DFT results

* Hf6GaSb2 (space group P-62m): r²SCAN volume 21.1 Å³ per atom
* SnVO$_4$ (space group Cmmm): vdW-DF2 volume 11.8 Å³ per atom
* Mg5CdS6 (space group C2/m): r²SCAN volume 18.1 Å³ per atom
* Ti5MnIr6 (space group P2/m): r²SCAN (remark: not the ground state) volume 14.7 Å³ per atom
* Mg$_2$RbCsP$_2$ (space group P4mm): HSE06 volume 28.3 Å³ per atom
* InSbS2Se (space group P21/m): PET-MAD-S 1.6+D3(BJ) (machine-learned potential) volume 25.9 Å³ per atom
* Au5Sn (space group C2/m): TPSS volume 18.3 Å³ per atom [expt.: Au5Sn (R32): volume = 17.88 Å³/atom (diffraction)]
* AlTi$_4$GeN$_2$ (space group P$\bar{6}$m2): PBEsol volume 12.7 Å³ per atom
* PtPd$_3$Ti$_4$ (space group Fmm2): EAM (force field) volume 16.5 Å³ per atom
* Bi$_3$InNi$_2$ (space group P4$_2$/mcm): PET-OMat-S (machine-learned potential) volume 23.6 Å³ per atom
* PtCaP (space group P6$_3$/mmc): PBEsol volume 19.6 Å³ per atom
* lithium yttrium lutetium fluoride (Li$_{2}$YLuF$_{8}$) (space group I$\bar{4}$): WC volume 11.8 Å³ per atom
* Ga$_3$Al$_5$Cd$_6$Pt$_2$Sr$_4$ (space group Fmm2): HSE06 volume 23.2 Å³ per atom
* NiCo$_2$Ru$_2$Si$_{10}$ (space group C2/m): PBEsol volume 13.4 Å³ per atom
* Sn$_2$CoLa$_6$ (space group P$\bar{6}$2m): PET-OMat-S (machine-learned potential) volume 30.8 Å³ per atom
* Ni$_9$Pt$_2$Co (space group P$\bar{3}$m1): r²SCAN volume 11.6 Å³ per atom